HfO2, film with its surfaces parallel to the (001) planes, ca. 10 Å thick, outermost oxygen exchanged for sulfur by DFT (PBE) => ionization potential 6.9 eV
GeBi4Te7 (space group P-3m1), neutral tellurium-site vacancy (site 4 of 4), 36-atom host supercell by r²SCAN+rVV10 => mean outward shift of the defect site's first shell of neighbours -0.134 Å, largest shift of a host atom 0.610 Å
Cu2ZrP2 (space group P-3m1), (0001) surface, 18.2 Å film by RPBE => work function 4.4 eV
(001) AlAs surface (space group Pa-3), film thickness 10.4 Å by MACE-MPA-0+D3(BJ) (machine-learned potential) => surface energy 0.7 J/m2
Zn4GeSiO8 (space group I-4) by DFT (PBEsol) => lattice constant a 7.085 Å, lattice constant c 6.541 Å
BiTeI (space group P3m1), free-standing 2D crystal, 3-layer by PET-OMat-S+D3(BJ) (machine-learned potential) => cleavage energy 0.3 J/m2
(11-20) L11 PtCu surface, film thickness 9.5 Å by DFT (PBEsol) => density of states within about 0.2 eV of the Fermi level 0.587 states/eV per atom
Ag2GaSn (space group P-6m2) by PET-OMAD-S (machine-learned potential) => formation energy 0.0 eV/atom
InGa2Al3PN5 (space group Cm) by DFT (PBE) => formation energy -0.7 eV/atom
Al3GaN4 (space group Pm-3m), substitutional oxygen impurity at the nitrogen site (next to 6 Al), sublattice concentration 1/16 by DFT (PBEsol) => lattice constant a 4.122 Å, mean distance from the doped site to its 6 nearest neighbours 2.121 Å, change in volume per atom 1.759 %
hexagonal diamond (C), (10-10) surface plane, slab thickness 8.7 Å, H-passivated by revPBE => ionization potential 3.0 eV
YLuAsBi (space group R3m) by PET-OMAD-S (machine-learned potential) => lowest optical phonon at the zone centre (negative if imaginary) 84.98 cm⁻¹
(100) Hg5Se4Te surface (space group I-4m2), film thickness 4.4 Å by DFT (r2SCAN) => calculated band gap 1.2 eV
(110) ZrTaC2 surface (space group P4/mmm), film thickness 6.9 Å by DFT (PBE) => mean distance to the nearest neighbour 2.235 Å, distance between the film's outermost nuclei 4.670 Å, shortest distance between two atoms 2.100 Å
(010) Sn2STe surface (space group Cm), film thickness 4.3 Å by HSE06@PBE => ionization potential 5.1 eV
La3CuGeSe7 (space group P63), neutral Cu interstitial, 24-atom cell, from the pure elements by vdW-DF-C09 (remark: doubtful: it includes the strain energy of another functional's geometry) => formation energy 1.4 eV
pyrite PdSe2, substitutional antimony impurity at the selenium site, x_Sb = 3.12% by DFT (PBEsol) => lattice constant a 6.162 Å, mean distance from the doped site to its 4 nearest neighbours 2.635 Å, change in volume per atom 0.564 %
InGa5S6, sheet by HSE06@PBE (remark: doubtful) => ionization potential 6.9 eV
Na3As-type Na3Sb, neutral copper interstitial, 24-atom host supercell by HSE06+D3(BJ) (remark: doubtful) => net spin moment of the cell 0.500 μB, largest spin moment on one atom 0.011 μB
Mg4SnSi3N8 (space group R3m) by DFT (PBE) => shear modulus (Hill average) 69.02 GPa, Young's modulus (Hill average) 177.0 GPa, elastic constant C11 253.3 GPa, elastic constant C12 87.39 GPa, elastic constant C13 60.85 GPa, elastic constant C33 292.6 GPa
CrBr2 (space group C2/m), free-standing 2D crystal, layer number N = 1 by PBE+D3(BJ) (remark: not the ground state) => magnetic moment 1.3 μB/atom
alpha-MoO3 (space group Pnma) by vdW-DF2 => volume 14 Å³/atom [experiment: volume 12.68 Å³/atom (diffraction)]
ScInN2 (space group R-3m), substitutional hafnium impurity at the scandium site, sublattice concentration 1/7 by DFT (PBE) (remark: doubtful: it includes the strain energy of another functional's geometry) => substitution energy 1.1 eV
Ga3AlO6 (space group R3), substitutional silicon impurity at the aluminum site, sublattice concentration 1/4 by DFT (PBE) => lattice constant a 5.020 Å, lattice constant c 13.54 Å, mean distance from the doped site to its 6 nearest neighbours 1.843 Å, change in volume per atom 1.023 %